When the lutetium uranium oxide Lu2UO6 (Immm) is calculated with HSE06 hybrid DFT, the net magnetization is 0.00 μB per atom. When the copper magnesium indium telluride CuMgInTe3 (Cm) is calculated with r2SCAN meta-GGA, the net magnetization is 0.00 μB per atom. We ran r2SCAN meta-GGA on the magnesium mercury cadmium sulfide Mg2HgCdS4 (I-42m) and found that its net magnetization is 0.00 μB per atom. When intermetallic YCuAl (P-62m) is calculated with r2SCAN meta-GGA, the net magnetization is 0.00 μB per atom. When the neodymium iron oxide Nd3FeO6 (Cmc2_1) is calculated with r²SCAN+U (remark: 4f moments left out), the net magnetization is 0.50 μB per atom. When the magnesium aluminum chromium sulfide MgAlCrS4 (Pnma) is calculated with r2SCAN meta-GGA (remark: the magnetic order is undecided), the net magnetization is 0.43 μB per atom. We ran HSE06 hybrid DFT on Bi2In4Se9 (P-3c1) and found that its net magnetization is 0.00 μB per atom. When the lanthanum aluminum silicide La3Al4Si6 (P-3m1) is calculated with r2SCAN meta-GGA, the net magnetization is 0.00 μB per atom. We ran r2SCAN meta-GGA on the barium zinc oxide BaZn2O3 (Pna2_1) and found that its net magnetization is 0.00 μB per atom. When Sb4Te2Se (R-3m) is calculated with r²SCAN+rVV10, the net magnetization is 0.00 μB per atom. When RhAsS (P2_13) is calculated with r²SCAN+rVV10, the net magnetization is 0.00 μB per atom. When the silver beryllium tin telluride Ag2BeSnTe4 (I-42m) is calculated with r²SCAN+rVV10, the net magnetization is 0.00 μB per atom. We ran r2SCAN meta-GGA on ZrCuSiAs (P4/nmm) and found that its net magnetization is 0.00 μB per atom. When the sodium chromium selenide NaCrSe2 (R-3m) is calculated with r2SCAN meta-GGA (remark: the magnetic order is undecided), the net magnetization is 0.75 μB per atom. Measurements on it find a saturation moment per atom of 0.75 μB (single crystal, in a saturating field, 2 K, SQUID magnetometry). When Ba2Fe2OS2F2 (I4/mmm) is calculated with r2SCAN meta-GGA, the net magnetization is 0.00 μB per atom. We ran r2SCAN meta-GGA on the lanthanum cobalt silicide LaCoSi3 (I4mm) and found that its net magnetization is 0.00 μB per atom. When the titanium tin nitride Ti3SnN2 (P6_3/mmc) is calculated with r2SCAN meta-GGA, the net magnetization is 0.00 μB per atom. We ran r²SCAN+rVV10 on CrSeBr (chromium selenide bromide) (Pmmn) (remark: the magnetic order is undecided) and found that its net magnetization is 1.00 μB per atom. We ran r2SCAN meta-GGA on α-MnMoO4-type CrVO4 (C2/m) and found that its net magnetization is 0.00 μB per atom. We ran r2SCAN meta-GGA on BaSm2PtO5 (P4/mbm) (remark: 4f moments left out) and found that its net magnetization is 0.00 μB per atom. When NiTi2O5 (Cmcm) is calculated with r²SCAN+U, the net magnetization is 0.00 μB per atom. We ran r2SCAN meta-GGA on Hf3CSb (Cmcm) and found that its net magnetization is 0.00 μB per atom. We ran r2SCAN meta-GGA on intermetallic Ho2Pd6Be (Fm-3m) (remark: 4f moments left out) and found that its net magnetization is 0.00 μB per atom. We ran r²SCAN+rVV10 on intermetallic SrInBi (P4/nmm) and found that its net magnetization is 0.00 μB per atom.